Computed values

Crystal, Symmetry, Functional, Result, experimental value
C2H2KN5O2, P21/c, r2SCAN meta-GGA, r2SCAN gap without the coupling 4.26 eV, -
Ga₂AgS₄, "P4̄2m, no. 111", r2SCAN meta-GGA, absorption of a small sphere in water (400 to 700 nm) 4.4 μm²/μm³; absorption of a small sphere in water (700 to 1350 nm) 16 μm²/μm³, -
Ta₅KO₁₃, "Pbcm, no. 57", r2SCAN meta-GGA, volume 13.5 Å³ per atom, volume 13.38 Å³/atom (diffraction)
Ge2V2O7, C2/c, r²SCAN+U shifted to the HSE06 gap, refractive index at long wavelengths 1.85; electronic permittivity 3.41; refractive index at 589 nm 1.88; birefringence at long wavelengths 0.066; birefringence at 589 nm 0.074; Abbe number 28, -